DFT results

At the r²SCAN level, C6Ca (P63/mmc) shows a bulk modulus K of 170 GPa. Experimentally, C6Ca (rhombohedral, R-3m) has a bulk modulus of 119 GPa (300 K, synchrotron x-ray diffraction in diamond-anvil cell).
According to r2SCAN+rVV10, CaCd2S3 (Imm2) has a bulk modulus K of 55 GPa.
At the r²SCAN level, FGT (P63/mmc) shows a bulk modulus K of 39 GPa.
According to r2SCAN+rVV10, Ca3Ga2O6 (I4/mmm) has a bulk modulus K of 144 GPa.
According to r2SCAN+rVV10, Ir2SnSr2 (C2/c) has a bulk modulus K of 81 GPa.
At the r²SCAN level, CNV4 (C2/m) shows a bulk modulus K of 246 GPa.
According to r²SCAN, actinium oxide (P-3m1) has a bulk modulus K of 108 GPa.
At the r²SCAN level, LuZr2N3 (P-3m1) shows a bulk modulus K of 237 GPa.
According to r²SCAN, BeCaNdO5Y (Pna21) has a bulk modulus K of 159 GPa.
At the r2SCAN+rVV10 level, Ag2MgSiTe4 (I-42m) shows a bulk modulus K of 46 GPa.
At the r2SCAN+rVV10 level, InSe4Zr2 (P2/m) shows a bulk modulus K of 35 GPa.
At the r²SCAN level, RhS6Ti3 (R-3) shows a bulk modulus K of 87 GPa.
According to r²SCAN, BaO6SrZr2 (Cmmm) has a bulk modulus K of 157 GPa.
According to r²SCAN, Pd5Al3 (Pbam) has a bulk modulus K of 175 GPa.
At the r²SCAN level, FeNi4 (I4/m) shows a bulk modulus K of 211 GPa.
At the r²SCAN level, LaPd4Te2 (P42/mnm) shows a bulk modulus K of 113 GPa.
According to r2SCAN+rVV10, AlCuGeSe4 (I-4) has a bulk modulus K of 49 GPa.
At the r2SCAN+rVV10 level, C15 Pt2Sr shows a bulk modulus K of 138 GPa.
According to r²SCAN, Ca6Al7O16 (I-43d) has a bulk modulus K of 105 GPa.
According to r²SCAN, Cu3S3Sc (R-3) has a bulk modulus K of 89 GPa.
According to r²SCAN, AlAs3Sr3 (Cmce) has a bulk modulus K of 46 GPa.
At the r²SCAN level, α-aluminum shows a bulk modulus K of 93 GPa. When it is measured, the bulk modulus is 75 GPa (pure, soft).
According to r²SCAN, potassium orthostannate (P-1) has a bulk modulus K of 39 GPa.
According to r2SCAN+rVV10, Te3Se (C2/m) has a bulk modulus K of 51 GPa.